PBE+D3 run on w-BN in P6_3mc, #186, -2% uniaxial strain along [11-20] finished: volume = 5.8 Å³ per atom [measured: unstrained BN (F-43m): volume 5.91 Å³/atom (diffraction)]
DFT-PBEsol run on Mn3ZnO4 in R-3m finished: formation energy = -1.24 eV per atom
PET-OMat-S (machine-learned potential) run on rhombohedral VMnLa2O6 in R-3, #148 finished: shear modulus (Hill average) = 19.76 GPa, Young's modulus (Hill average) = 56.63 GPa, elastic constant C11 = 229.2 GPa, elastic constant C12 = 127.0 GPa, elastic constant C13 = 85.59 GPa, elastic constant C33 = 214.0 GPa
DFT (LDA) run on tetragonal HfGeO4 in I-4m2, #119 finished: volume = 12.0 Å³ per atom [measured: HfGeO4 (I41/a): volume 10.34 Å³/atom (diffraction)]
LDA (VWN) run on hexagonal PdSb in P6_3/mmc, #194, started as wurtzite finished: density of states within about 0.2 eV of the Fermi level = 0.673 states/eV per atom
DFT-PBE run on Hf2ZrSnO8 in I-42m finished: formation energy = -2.92 eV per atom
DFT-PBE run on cubic perovskite CaCsCl3 in Pm-3m, #221, -3% biaxial strain in the (110) plane finished: calculated smallest direct gap = 5.497 eV
DFT-PBEsol run on monoclinic ordered Cd0.5Zn0.5Te in Cm, #8 finished: volume = 31.0 Å³ per atom
DFT-PBEsol run on LaYO3 in P-3m1 finished: volume = 14.6 Å³ per atom
PW91 run on hexagonal ordered Cd0.5Zn0.5 in P-6m2, #187 finished: density of states within about 0.2 eV of the Fermi level = 0.269 states/eV per atom, mean Fermi velocity = 12.29 10⁵ m/s
DFT (LDA) run on hexagonal BAs in P6_3/mmc, #194, -3% biaxial strain in the (0001) plane (remark: without LO-TO splitting) finished: highest zone-center phonon frequency = 952 cm⁻¹ [measured: unstrained BAs (zinc blende, F-43m): highest zone-centre phonon 698 cm⁻¹ (single crystal, 294 K, Raman spectroscopy)]
DFT-PBEsol run on monoclinic Al3BN4 in Cm, #8 finished: hole mass (harmonic mean over directions) = 0.782 m_e
DFT-r2SCAN run on cubic AlMn3Ir4 in Im-3m, #229 finished: net magnetic moment = 1.50 μB per atom
r2SCAN+SOC run on MoReS4, sheet, -3% biaxial strain in its plane finished: work function = 4.49 eV
PET-OMAD-S (machine-learned potential) run on rhombohedral WLa2S6 in R-3, #148, at 3 GPa finished: volume = 20.7 Å³ per atom
DFT (LDA) run on tetragonal GeAs2S2Te2 in I-4m2, #119 (remark: doubtful: it includes the strain energy of another functional's geometry) finished: formation energy = 0.03 eV per atom
PET-OMat-S (machine-learned potential) run on monoclinic TiHf2N3 in C2/m, #12 finished: formation energy = -1.79 eV per atom
PET-OMAD-S (machine-learned potential) run on PtCoSe2 in R-3m finished: bulk modulus = 108 GPa
PBE+U run on rhombohedral CoMn7O12 in R-3, #148 finished: lattice constant a = 10.63 Å, lattice constant c = 6.369 Å
DFT-PBEsol run on trigonal Ga2InNi6Mn3 in P-3m1, #164 finished: density of states within about 0.4 eV of the Fermi level = 0.689 states/eV per atom, spin polarisation near the Fermi level = -27.53 %, largest spin moment on one atom = 3.429 μB
DFT-PBEsol run on rhombohedral Ir3La in R-3m, #166, +0.8% biaxial strain in the (0001) plane finished: energy relative to the unstrained cell = 2.636 meV/atom, mean in-plane stress, positive in tension = 2.888 GPa
r2SCAN+D3(BJ) run on ordered GaSe0.25S0.75, two-dimensional (2D) nanosheet, -1.6% uniaxial strain in its plane, at right angles to a shortest lattice vector finished: energy relative to the unstrained cell = 2.125 meV/atom, uniaxial stress, positive in tension = -1.347 N/m
WC run on trigonal Cd4Mg2S3Se3 in P3m1, #156, at 8 GPa finished: calculated smallest direct gap = 1.071 eV
DFT (LDA) run on orthorhombic CoPdB2 in Pmn2_1, #31 finished: density of states within about 0.2 eV of the Fermi level = 0.458 states/eV per atom
DFT-r2SCAN run on cubic SnNi4Hf in F-43m, #216, +2% biaxial strain in the (001) plane finished: volume = 13.6 Å³ per atom
r2SCAN+rVV10 run on trigonal Ga3In5Se6S2 in P3m1, #156 finished: calculated smallest direct gap = 0.911 eV
DFT-PBE run on cubic MnTe in Fm-3m, #225 finished: volume = 23.7 Å³ per atom [measured: MnTe (P63/mmc): volume 25.08 Å³/atom (diffraction)]
DFT-PBEsol run on tetragonal ZnCdC4N4S4 in I-4, #82, +1.2% uniaxial strain along [001] finished: volume = 20.5 Å³ per atom
GFN1-xTB (tight binding) run on tetragonal WZrSe5 in I4mm, #107, at 3 GPa finished: density of states within about 0.2 eV of the Fermi level = 0.411 states/eV per atom
PET-OMAD-S (machine-learned potential) run on tetragonal NbAlPb2O6 in P4/mmm, #123, -1% biaxial strain in the (100) plane finished: volume = 12.0 Å³ per atom
DFT-r2SCAN run on Li2GeO3 in Cmc21 finished: mean electron effective mass = 0.53 electron masses
DFT-PBEsol run on orthorhombic GaSnCu6 in Pmm2, #25 finished: density of states within about 0.2 eV of the Fermi level = 0.281 states/eV per atom